Simulation summary

TiC, slab model of the (001) surface, thickness ≈ 11 Å, V substituted for the outermost Ti by GGA-PBE → density of states within about 0.2 eV of the Fermi level 0.300 states/eV per atom
Mg2ZnO3 in P-3m1, neutral oxygen-site vacancy (next to 6 Mg), 24-site supercell, all Δμ = 0 relative to the elemental phases by PBE+D3(BJ) → formation energy 6.94 eV
C14 SrMg2 in P63/mmc by GGA-PBE → volume 31.4 Å³/atom [observed: volume = 31.40 Å³/atom (diffraction)]
monoclinic InGaO3(1 0 0) surface in C2/m, 12.9 Å thick film by GGA-PBE → surface energy 0.40 J/m2